Simulation summary

DFT (PBEsol) run on VPtTe4 (P2/m, No. 10), under biaxial strain of +1.2% in the (001) plane finished: longest distance from V to its first shell of neighbours = 2.715 Å, strain normal to the (001) plane = -1.268 %
PET-OMAD-S+D3(BJ) (machine-learned potential) run on CsSrCl3 (Cm, No. 8), +0.75% uniaxial deformation along [100] (remark: doubtful) finished: energy relative to the unstrained cell = 0.203 meV/atom, uniaxial stress, positive in tension = 0.143 GPa
MACE-MPA-0 (machine-learned potential) run on B1 CsI, under biaxial strain of +3% in the (001) plane finished: volume = 60.8 Å³/atom; vs experimental value: unstrained CsI (Pm-3m): volume 47.62 Å³/atom (diffraction)
r2SCAN meta-GGA run on ScGaAl2N4 (Cm, No. 8), -1.5% uniaxial deformation along [010] finished: mean electron effective mass = 0.30 m_e
PBE+U run on Li3AuNi2O4 (Fddd) finished: largest spin moment on one atom = 1.680 μB
PET-OMat-S (machine-learned potential) run on ordered Ti0.5Zr0.5N (P-6m2, No. 187), under biaxial strain of +1% in the (10-10) plane finished: volume = 11.1 Å³/atom
PBE+U+D3(BJ)-ATM run on ordered Mg0.5Zn0.5O (R-3m, No. 166), -0.75% uniaxial deformation along [0001] finished: volume = 9.6 Å³/atom
PBE+D3(BJ) run on CdI2-type MgCl2 finished: static dielectric constant = 5.4
DFT (PBEsol) run on Ta3AlC (Pm-3m, No. 221) finished: volume = 15.4 Å³/atom
PBE+D3(BJ) run on BiSbTe3 (C2/m, No. 12), C2/m ordered phase, 67% dissimilar pairs finished: volume = 32.4 Å³/atom
DFT (PBEsol) run on SnTeSe, two-dimensional crystal finished: lattice constant a = 3.865 Å, lattice constant b = 6.872 Å, mean distance to the nearest neighbour = 2.792 Å, height between the outermost atoms = 3.681 Å
r2SCAN meta-GGA run on ZrSSe, two-dimensional crystal finished: lattice constant a = 3.750 Å, mean distance to the nearest neighbour = 2.612 Å, height between the outermost atoms = 2.994 Å, shortest distance from Zr to its first shell of neighbours = 2.567 Å, longest distance from Zr to its first shell of neighbours = 2.700 Å
HSE06@PBE run on MoSeTe (P-3m1, No. 164) finished: calculated smallest direct gap = 1.678 eV
DFT (PBEsol) run on W3MoO12 (Pmm2), -4.5% biaxial strain in the (001) plane, other dimensions held (remark: doubtful: the gap is so narrow that the bands may be inverted) finished: hole mass (harmonic mean over directions) = 1.496 m_e
DFT (PBEsol) run on EuSnO2S (P4/mmm, No. 123) finished: net magnetic moment = 1.36 μB/atom
PET-OMat-S+D3(BJ) (machine-learned potential) run on TiSn2S3Se3 (P3m1, No. 156) finished: lowest optical phonon at the zone centre (negative if imaginary) = 22.31 cm⁻¹
DFT-LDA run on MgCuO2 (Pmn21) (remark: doubtful: it includes the strain energy of another functional's geometry) finished: formation energy = -1.72 eV/atom
DFT-LDA run on Zn2SSe (R-3m) finished: calculated band gap = 0.00 eV
DFT (PBE) run on ordered Sn0.25Si0.75O2 (P3, No. 143), pressure: 1.5 GPa finished: calculated smallest direct gap = 3.692 eV
r2SCAN meta-GGA run on hexagonal WO3 (P6/mmm, No. 191) finished: density = 6.387 g/cm³, mean distance to the nearest neighbour = 1.906 Å, lattice constant c = 3.808 Å; vs experimental value: a = 7.298, c = 3.899 Å (powder, diffraction); WO3 (P21/c): density 7.27 g/cm³ (X-ray density)
DFT (PBE) run on ScAlO3 (R32, No. 155) finished: volume = 10.3 Å³/atom; vs experimental value: ScAlO3 (Pnma): volume 9.30 Å³/atom (293 K, diffraction)
DFT-LDA run on CaF2-type CoSi2, ε = +2.4% along [111], all other strain components zero finished: lowest optical phonon at the zone centre (negative if imaginary) = 318.4 cm⁻¹
DFT (PBE) run on MnSn (P4/mmm, No. 123) finished: density of states within about 0.2 eV of the Fermi level = 0.747 states/eV per atom, mean Fermi velocity = 4.961 10⁵ m/s, spin polarisation near the Fermi level = -27.17 %, largest spin moment on one atom = 3.349 μB
HSE06+D3(BJ) run on alpha-quartz GeO2 (P3_221, No. 154) finished: calculated smallest direct gap = 5.393 eV; vs experimental value: band gap 6.6 eV (hexagonal, quartz type)
DFT (PBEsol) run on BaSrRu2O6 (Fm-3m, No. 225) finished: formation energy = -1.83 eV/atom
PET-MAD-S 1.6 (machine-learned potential) run on ordered AlP0.2As0.8 (R3m, No. 160) finished: elastic constant C44 = 36.25 GPa, Poisson's ratio (Hill average) = 0.254, Vickers hardness (empirical estimate) = 6.203 GPa, longitudinal speed of sound in a polycrystal = 6.015 km/s, transverse speed of sound in a polycrystal = 3.452 km/s, elastic Debye temperature = 404.8 K
DFT (PBE) run on Cs2Ni2Cl3I3 (Cm, No. 8), +1% uniaxial deformation along [001] finished: lattice constant a = 13.62 Å, lattice constant b = 8.008 Å, lattice constant c = 6.477 Å, density = 4.106 g/cm³, mean distance to the nearest neighbour = 2.776 Å, shortest distance from I to its first shell of neighbours = 2.755 Å
GW (G0W0 from PBE) run on CuInW2O8 (P2, No. 3), ε = +2% along [001], all other strain components zero finished: calculated smallest direct gap = 1.061 eV
DFT (PBEsol) run on ordered Ge0.5Sn0.5O2 (P-42_1m, No. 113) (remark: without LO-TO splitting) finished: highest zone-center phonon frequency = 782 cm-1
PBE+D3(BJ) run on NbHfSe2Te2 (P-6m2, No. 187), pressure: 3 GPa finished: density of states within about 0.2 eV of the Fermi level = 0.734 states/eV per atom
DFT-LDA run on AlBNP (P-6m2, No. 187) finished: volume = 12.4 Å³/atom
DFT (PBEsol) run on BAlN2 (P3m1) finished: lowest optical phonon at the zone centre (negative if imaginary) = 301.7 cm⁻¹, mean electronic relative permittivity = 4.936, long-wavelength refractive index (mean over directions) = 2.222, birefringence (extraordinary less ordinary index) = 0.004